DFT results

* ordered Ge0.5Si0.5O2 (space group Cmmm), uniaxial strain ∥ [100]: +1%: PBE0 calculated Eg^dir 5.625 eV
* wurtzite AlAs (space group P63mc), +0.75% uniaxial strain along [1-100]: LDA energy relative to the unstrained structure 0.403 meV per atom, stress along the uniaxial loading direction (positive for tension) 0.817 GPa
* Mn6GaSn (space group P-6m2), AFM, alternating (0001) planes: AM05 mean density of states in a window of roughly ±0.2 eV centred on EF 0.809 states/eV per atom, spin polarization around the Fermi energy -8.04 %, highest spin moment of any atom 1.954 μ_B
* Li2AuSn (space group F-43m), -2.4% equibiaxial strain in (111): revTPSS mean density of states in a window of roughly ±0.2 eV centred on EF 0.243 states/eV per atom, Fermi-surface average of vF 10.65 10⁵ m/s
* RuCoB (space group Fmmm), at the lattice parameters of FeCoB: revPBE mean density of states in a window of roughly ±0.2 eV centred on EF 1.049 states/eV per atom, spin polarization around the Fermi energy -23.96 %, highest spin moment of any atom 0.987 μ_B
* CoCuAl2 (space group P4/mmm): PET-OMat-S (machine-learned potential) mean atomic volume 12.4 Å^3/atom
* Ba4Ti2PtO10 (space group Cmce), +3% uniaxial strain along [010]: PET-MAD-S 1.6 (machine-learned potential) mean atomic volume 15.2 Å^3/atom [observed: unstrained Ba4Ti2PtO10 (Cmce): volume 14.81 Å³/atom (diffraction)]
* BN (space group F-43m), uniaxial strain ∥ [111]: +1.5%: r²SCAN mean atomic volume 6.0 Å^3/atom [observed: unstrained BN (F-43m): volume 5.91 Å³/atom (diffraction)]
* Ba3Au2 (space group R-3), -1% equibiaxial strain in (0001): GGA-PBEsol strain perpendicular to the (0001) plane 1.087 %
* CsNi4F13 (space group I-4): PBE+U mean atomic volume 16.8 Å^3/atom
* Ti3SiO8 (space group R-3): GGA-PBEsol mean atomic volume 8.9 Å^3/atom
* ordered W0.75Mo0.25S2 (space group P-6m2), -4.5% equibiaxial strain in (0001): PBE+D3(BJ) strain perpendicular to the (0001) plane 1.578 %
* SnGeBi2Te5 (space group R3m): rSCAN calculated Eg^dir 0.400 eV
* ZrTa3C4 (space group C2/m), -0.5% equibiaxial strain in (001): PET-OMat-S (machine-learned potential) energy relative to the unstrained structure 1.104 meV per atom, average in-plane stress (tensile positive) -3.095 GPa
* ZnCo2Se4 (space group Fd-3m): GGA-PBE ΔEf -0.38 eV per atom
* TiMoTe4 (space group C2/m): rev-vdW-DF2 ΔEf -0.38 eV per atom
* GeSc2Te4 (space group R3m): HSE03 calculated VBM–CBM gap 0.00 eV
* ordered In0.4Ga0.2Al0.4N (space group Cm): mBJ calculated Eg^dir 2.048 eV
* VCoSi (space group F-43m): r²SCAN (remark: doubtful) hole effective mass mh* harmonically averaged over directions 0.723 m₀
* MgSiO3 (space group Cm), at 2.5 GPa: r²SCAN mean atomic volume 9.6 Å^3/atom [observed: MgSiO3 (Pbca) at ambient pressure: volume 10.39 Å³/atom (diffraction)]
* HfMoO5 (space group Pm), -1.5% equibiaxial strain in (001): PW91 (remark: doubtful) electron effective mass m* 0.64 m₀
* BaSrHfTiO6 (space group F-43m), +3.6% biaxial strain in the (110) plane: GGA-PBE mass per unit volume 6.388 g/cc, mean distance to the closest neighbouring atom 2.134 Å, shortest O–X distance (X in the first shell) 1.893 Å, longest O–neighbour distance in the first coordination sphere 2.311 Å, strain perpendicular to the (110) plane -2.235 %
* PbSnS2 (space group R-3m): GGA-PBE mean atomic volume 26.0 Å^3/atom
* NiAs-type CrSb: GGA-PBE mean density of states in a window of roughly ±0.2 eV centred on EF 0.560 states/eV per atom, Fermi-surface average of vF 4.642 10⁵ m/s, spin polarization around the Fermi energy 24.63 %, highest spin moment of any atom 2.644 μ_B [observed: ordered moment 2.7 μB (for Cr, 298 K, neutron diffraction)]